DFT results

Crystal & Space group & System & experiment & Method & Remark & Result \\
\hline
Bi$_3$AsSe$_6$ & R3m & under biaxial strain of -1% in the (0001) plane & - & r2SCAN+D3(BJ) & - & volume 27.1 Å³/atom \\
tetragonal BaTiO3 & P4mm & -2.4% biaxial strain in the (110) plane & unstrained BaTiO3 (P4mm): highest zone-centre phonon 515 cm⁻¹ (single crystal, Raman) & PBEsol & without LO-TO splitting & highest zone-center phonon 503 cm-1 \\
intermetallic ScTiIr & P$\bar{6}$2m & - & - & r2SCAN & doubtful & resistivity at 300 K 184.3 μΩ cm \\
Sc$_4$PSe$_3$ & Pm$\bar{3}$m & under biaxial strain of +1% in the (111) plane & - & HSE03 & - & energy relative to the unstrained cell 1.793 meV/atom; mean in-plane stress, positive in tension 1.434 GPa \\